According to DFT (PBEsol), β-Si₃N₄ (+3% biaxial strain parallel to (11-20)) has an orientationally averaged effective hole mass (harmonic average) of 0.996 m_0 and an average of the two in-plane principal stresses (tension taken as positive) of 13.09 GPa. According to PET-OMat-S (machine-learned potential), paraelectric SnPS₃ (+0.75% biaxial strain parallel to (001)) has a strain energy of 0.304 meV/atom and an average of the two in-plane principal stresses (tension taken as positive) of 0.251 GPa. According to PBE+rVV10L, the titanium molybdenum nitride TiMoN₂ (P6₃/mmc) (+1% biaxial strain parallel to (0001)) has a D(E) averaged from about 0.2 eV below to about 0.2 eV above EF of 0.427 states/eV per atom. In experiments on Sb (R-3m), the bulk modulus is 38.3 GPa (298 K, isothermal). According to DFT (PBE), Sb (Pm-3m) has a bulk elastic modulus of 56 GPa. At the optB88-vdW level, In4GaScN6 (Cm) shows a CBM effective mass of 0.14 m_0. At the r²SCAN+rVV10 level, the hafnium tungsten nitride HfWN₂ (P-6m2) shows a D(E) averaged from about 0.2 eV below to about 0.2 eV above EF of 0.146 states/eV per atom. According to DFT (PBEsol), the Ru-Al compound RuAl₂ (I4/mmm) (-1% [100] uniaxial strain) (remark: without LO-TO splitting) has a highest optical phonon frequency at Γ of 451 cm⁻¹. At the r2SCAN meta-GGA level, the molybdenum niobium titanium oxide MoNbTi₂O₈ (C2/m) shows a net magnetic moment μ of 0.25 μB/atom. According to r2SCAN meta-GGA, the Y-Ag-Mg compound YAgMg (P-62m) has a bulk elastic modulus of 53 GPa. In experiments on FeCl2 (R-3m), the formation enthalpy is -341.8 kJ/mol (298 K, review of thermochemical data). At the rev-vdW-DF2 level, CdI2-type FeCl₂ (initialized in the C2/m phase) shows an E_f of -0.84 eV atom⁻¹. At the DFT (PBE) level, Al₄P₂AsSb (R3m) shows a volume per atom of 23.7 Å³/atom. According to WC, the Pt-Ni-Al compound PtNiAl₃ (P3m1) has a D(E) averaged from about 0.2 eV below to about 0.2 eV above EF of 0.210 states/eV per atom. At the PET-OMat-S (machine-learned potential) level, Cd₂AsCl (P3m1) (pressurized to 1.5 GPa) (remark: without LO-TO splitting) shows a highest optical phonon frequency at Γ of 213 cm⁻¹. According to DFT (PBE), GeTi3O8 (C2/m) has a volume per atom of 10.5 Å³/atom. At the DFT (PBEsol) level, the Ti-V-Fe compound TiVFe₂ (P4/mmm) (+2% equibiaxial strain in (001), other strain components zero) shows a D(E) averaged from about 0.2 eV below to about 0.2 eV above EF of 0.951 states/eV per atom, an avg. Fermi velocity vF of 2.503 10⁵ m/s, a spin polarization around the Fermi energy of 61.28 %, a highest spin magnetic moment among all atomic sites of 0.632 Bohr magnetons and an average of the two in-plane principal stresses (tension taken as positive) of 8.992 GPa. According to DFT (PBE), a sheet of GeSnI4 (-1.5% biaxial strain in its plane) has a mean nearest-neighbour (NN) spacing of 3.069 Å, a vertical height h between the lowest and highest atoms of 3.725 Å, a shortest Ge–neighbor distance in the first coordination shell of 3.044 Å and a largest Ge–ligand distance in the first coordination shell of 3.046 Å. At the PBE+U level, the silver bismuth manganese oxide AgBiMn₂O₆ (Cmmm) shows a volume per atom of 11.4 Å³/atom. At the DFT (PBE) level, the sodium chromium iron fluoride Na₂CrFeF₆ (C2/m) shows a D(E) averaged from about 0.2 eV below to about 0.2 eV above EF of 0.437 states/eV per atom, a spin polarization around the Fermi energy of -22.83 % and a highest spin magnetic moment among all atomic sites of 3.285 Bohr magnetons. Measurements on GeO2 (P42/mnm) find a static permittivity of 14.5 (single crystal, in the basal plane, infrared reflectance). At the DFT (PBEsol) level, tetragonal GeO₂ (relaxed from the Pnnm structure) shows a static dielectric constant of 13.9. According to CHGNet 0.3.0 (machine-learned potential), the cobalt nickel germanide CoNiGe₂ (Pmc2₁) has a volume per atom of 13.4 Å³/atom. According to DFT (PBEsol), the vanadium carbide V₂C (Fd-3m) (keeping the Ti₂C lattice) has a C11 of 9.99 GPa, a C12 of 54.47 GPa and a C44 of 51.41 GPa. At the DFT (PBEsol) level, the tantalum niobium nitride TaNb₄N₅ (P-6m2) (+0.5% biaxial strain parallel to (0001)) shows a unit cell dimension a of 2.947 Å, a lattice parameter c of 14.27 Å, a theoretical density of 9.632 g/cm^3, a mean nearest-neighbour (NN) spacing of 2.219 Å, a shortest Nb–neighbor distance in the first coordination shell of 2.219 Å and a largest Nb–ligand distance in the first coordination shell of 2.227 Å. According to rev-vdW-DF2, Ge₂SeS (Pmc2₁) (-1.2% biaxial strain parallel to (001)) has a unit cell dimension a of 3.742 Å, a length of lattice vector b of 4.297 Å, a lattice parameter c of 10.87 Å, a theoretical density of 4.869 g/cm^3, a mean nearest-neighbour (NN) spacing of 2.481 Å and a shortest Ge–neighbor distance in the first coordination shell of 2.436 Å. According to DFT (PBEsol), Cd2SnS3 (P-3m1) has a volume per atom of 21.0 Å³/atom.